First-principles data

With PET-OMat-S (machine-learned potential), we obtain for CGe₄Si₃ (Pm) (-3.6% isotropic strain within the (100) plane) (remark: without LO-TO splitting) a highest phonon wavenumber at q = 0 (without LO–TO splitting) of 570 cm^-1.
With DFT-r2SCAN, we obtain for F₂Fe₂OSe₂Sr₂ (I4/mmm) (external pressure of 12 GPa) a net spin moment of 0.9 μB/atom.
With BEEF-vdW, we obtain for Ca₃Cu₂Mg (P4/mmm) (+1% isotropic strain within the (100) plane) a V/N of 26 Å^3/atom.
With DFT-PBEsol, we obtain for Ag₂NiW (P4/mmm) (remark: doubtful: the cell is unstable against strain in DFT) a C11 of 235.9 GPa, a C12 of 259.8 GPa, a C13 of 119.3 GPa, a C33 of 251.4 GPa and a C44 of 50.61 GPa.
With DFT-HSE06, we obtain for O₃SrTa (P4/mbm) a C33 of 425.8 GPa, a C44 of 61.35 GPa, a ν_VRH of 0.298, a longitudinal sound velocity vl (polycrystalline) of 6.179 km s⁻¹, a vt (polycrystal) of 3.314 km s⁻¹ and an elastic Debye temperature θD of 468.5 K.
Calculations on AlGaInN₃ (P3m1) (-1% isotropic strain within the (11-20) plane) with DFT-PBEsol yield a lowest optical-branch frequency at the BZ center (negative for an imaginary mode) of 90.93 cm^-1, an average κL at 300 K of 64.24 W/m·K, a phonon thermal conductivity perpendicular to the c-axis at 300 K of 76.69 W/m·K, a c-axis component of the lattice thermal conductivity tensor at 300 K of 39.34 W/m·K and an isotropic average of the lattice thermal conductivity tensor at 300 K in the absence of isotopic disorder of 65.97 W/m·K.
Calculations on AuCu₂La₃Mg₃Zn₃ (Imm2) with DFT-r2SCAN yield a density of states within about 0.4 eV of the Fermi energy of 0.527 states/eV per atom, a maximum zone-centre vibrational frequency of the computational cell of 202.2 cm^-1 and a MgLaCuZn–MgLaAuZn mixing energy (F-43m endmembers as reference) of 1.857 meV atom⁻¹.
With TPSS, we obtain for GaHf₂Sb₃ (P-4m2) (external pressure of 1.5 GPa) a density of states within about 0.2 eV of the Fermi energy of 0.368 states/eV per atom.
As measured, unstrained TaRh3 (Pm-3m) has a volume of 14.38 Å³/atom (diffraction). With DFT (LDA), we obtain for L12 TaRh3 (Pm-3m) (-1.2% uniaxial strain along [110]) a V/N of 14 Å^3/atom.
With DFT-r2SCAN, we obtain for MnCo (Pm-3m) (+3.6% biaxial strain in the (110) plane) a lowest optical-branch frequency at the BZ center (negative for an imaginary mode) of 231.5 cm^-1.
Calculations on CdTlAs3O6 (R3) with MGGAC (remark: doubtful) yield a hole conductivity effective mass (directional harmonic mean) of 1.324 m_e.
Calculations on AsBaHHg (P4/nmm) with DFT-PBEsol yield a volumetric mass density of 7.949 g cm⁻³, an average distance from each atom to its closest neighbor of 2.715 Å, a lattice constant a of 4.530 Å, a c of 8.426 Å and an average Hg-site bond length (4 nearest neighbors) of 2.814 Å.